Simulation summary

| crystal | space group | functional | remark | result | lab value |
|---|---|---|---|---|---|
| TiPtS2Se2 | C2/m, monoclinic | vdW-DF-C09 | doubtful | mean density of states in a window of roughly ±0.2 eV centred on E_F 0.179 states/eV per atom | - |
| cubic perovskite lanthanum iron oxide | - | LDA | - | mean density of states in a window of roughly ±0.2 eV centred on E_F 0.481 states/eV per atom; spin polarisation in the vicinity of the Fermi level -56.88 %; maximum spin magnetic moment on a single atom 2.435 Bohr magnetons | LaFeO3 (orthorhombic perovskite, Pnma): ordered moment = 4.6 μB (for Fe) |